DFT results

With AM05+U, we obtain for antiperovskite Ni<sub>3</sub>InN a density of states within about 0.2 eV of the Fermi level of 0.393 states/eV per atom.

Calculations on hexagonal CaSiTeO<sub>6</sub> in P-6c2 (+4.5% uniaxial strain along [0001], other dimensions held) with revM06 yield a computed band gap of 7.41 eV.

Calculations on tetragonal ordered Hf<sub>0.5</sub>Ti<sub>0.5</sub>Ru in P4/mmm with DFT (LDA) yield an energy of formation of -0.72 eV per atom.

With r²SCAN+rVV10, we obtain for rhombohedral ordered Mg<sub>0.25</sub>Zn<sub>0.75</sub>Te in R3m a volume of 29.4 Å³ per atom.

Calculations on hexagonal BaHgSn in P-6m2 with AM05 yield a density of states within about 0.2 eV of the Fermi level of 0.436 states/eV per atom and a mean Fermi velocity of 2.907 10⁵ m/s.

With DFT-PBEsol, we obtain for monoclinic Ti<sub>4</sub>MoWC<sub>4</sub> in Pm (-0.75% biaxial strain in the (001) plane) a lowest optical phonon at the zone centre (negative if imaginary) of 133.6 cm⁻¹.

With DFT-r2SCAN, we obtain for chalcopyrite CdGeP<sub>2</sub> in I-42d a lowest optical phonon at the zone centre (negative if imaginary) of 64.76 cm⁻¹.

With HISS, we obtain for rocksalt ZrN (+4.5% shear strain between [001] and [110]) a lowest optical phonon at the zone centre (negative if imaginary) of 518.0 cm⁻¹.

Calculations on cubic GaSe in Fm-3m with DFT-r2SCAN yield an energy of formation of -0.39 eV per atom. As measured, GaSe (P-6m2) has a formation enthalpy of -159 kJ/mol (298 K).

With optPBE-vdW, we obtain for cubic NiAlSb in F-43m a computed band gap of 0.00 eV.

With LDA+U, we obtain for tetragonal Cs<sub>2</sub>CoCl<sub>5</sub>F in I4mm a net moment of 0.33 μB per atom.

With rev-vdW-DF2, we obtain for cubic YTiInGa in F-43m (on the lattice of YScInGa) a density of states within about 0.2 eV of the Fermi level of 1.182 states/eV per atom, a mean Fermi velocity of 2.533 10⁵ m/s, a spin polarisation near the Fermi level of 47.66 % and a largest spin moment on one atom of 0.892 μB.

With DFT-r2SCAN, we obtain for triclinic In<sub>2</sub>AlGaB<sub>2</sub>As<sub>6</sub> in P1 (remark: without LO-TO splitting) a top optical phonon of 610 cm⁻¹.

Calculations on NiRu in P4/mmm (on the lattice of NiPt) with DFT-r2SCAN (remark: doubtful) yield a net moment of 1.35 μB per atom.

With DFT-PBEsol, we obtain for orthorhombic CdPbGeO<sub>4</sub> in Pmc2<sub>1</sub> (+0.8% biaxial strain in the (100) plane) a lowest optical phonon at the zone centre (negative if imaginary) of 54.80 cm⁻¹.

With rVV10, we obtain for rhombohedral SnIn<sub>2</sub>Se<sub>2</sub>Te<sub>2</sub> in R3m (remark: without LO-TO splitting) a top optical phonon of 164 cm⁻¹.